crystal  space group  case  method  result  lab value
Ca4Bi6O13  Amm2  neutral Li interstitial, 46-atom cell  HSE06  computed largest E_g near the Fermi energy 2.537 eV; computed energy of the lowest unoccupied state relative to the highest occupied state 0.000 eV  undoped Ca4Bi6O13 (Amm2): band gap = 2.82 eV (powder, diffuse reflectance)
BeCl3Rb  C2/m  Ba_Rb, 1 in 6  evGW0@r2SCAN  computed largest E_g near the Fermi energy 6.472 eV; computed energy of the lowest unoccupied state relative to the highest occupied state 1.403 eV  -
Cu2S3SeSiZn  Cm  Co_Cu, 1 in 8  HSE06  computed largest E_g near the Fermi energy 1.858 eV; computed energy of the lowest unoccupied state relative to the highest occupied state 1.858 eV; total spin magnetic moment of the cell 2 μ_B; maximum spin magnetic moment on a single atom 1.844 μ_B  -
phenacite-type Ge3N4  -  Pt_Ge, 1 in 12  DD-RSH-CAM  computed largest E_g near the Fermi energy 2.510 eV; computed energy of the lowest unoccupied state relative to the highest occupied state 2.510 eV  -